Simulation summary

Compound, Space group, System, Theory, Remark, Result, experiment
HfCoSi, F-43m, -1.5% biaxial strain in the (110) plane, DFT-LDA, -, density of states within about 0.2 eV of the Fermi level 1.689 states/eV per atom; mean Fermi velocity 1.622 10⁵ m/s; spin polarisation near the Fermi level -9.15 %; largest spin moment on one atom 0.234 μB, -
Al2InO6Sc, P-3m1, -, r2SCAN meta-GGA, doubtful: it includes the strain energy of another functional's geometry, formation energy -3.04 eV per atom, -
In2NP, P3m1, -, MACE-MPA-0 (machine-learned potential), -, volume 20.6 Å³ per atom, -
SeTe2Zn3, Imm2, -, DFT-LDA, -, lowest optical phonon at the zone centre (negative if imaginary) 48.57 cm⁻¹, -
PtRhRu2, P3m1, -, SevenNet-0 (machine-learned potential), without LO-TO splitting, highest zone-center phonon 238 cm⁻¹, -
C4SiSn3, P-43m, -, WC, -, hole mass (harmonic mean over directions) 0.504 m_e, -
Al4AsPSb2, Cm, (100) plane strained biaxially by +1%, MACE-MPA-0+D3(BJ) (machine-learned potential), -, lowest optical phonon at the zone centre (negative if imaginary) 63.83 cm⁻¹, -
KLiS, P63/mmc, -, DFT (PBE), -, calculated band gap 2.72 eV, -
cubic CaO3Zr, -, under 1.5 GPa, PBE0@PBE, -, calculated band gap 5.96 eV, -
Al2LiNi, Fm-3m, under 2 GPa, DFT-LDA, -, lowest optical phonon at the zone centre (negative if imaginary) 235.2 cm⁻¹, -
W2TeO9, Cmmm, -, DFT (PBE), -, calculated smallest direct gap 1.523 eV, -
Cd5S3Se2, R3m, (0001) plane strained biaxially by +2%, Stillinger-Weber (force field), -, "energy relative to the unstrained cell 7.998 meV/atom; mean in-plane stress, positive in tension 2.405 GPa", -
GaInO6Sc2, R3, -, r2SCAN meta-GGA, -, electron effective mass 0.43 electron masses, -
ScPb2NbO6, Pmm2, "-3% biaxial strain in the (010) plane, other dimensions held", MACE-MPA-0 (machine-learned potential), -, "energy relative to the unstrained cell 20.72 meV/atom; mean in-plane stress, positive in tension -8.412 GPa", -
AlO3Y, R-3c, initial symmetry R-3c, MACE-MPA-0 (machine-learned potential), -, volume 10.4 Å³ per atom, AlO3Y (P63/mmc): volume 12.34 Å³/atom (diffraction)
B8N7P, Pm, uniaxial strain ∥ [010]: +1.6%, GFN1-xTB (tight binding), -, volume 6.7 Å³ per atom, -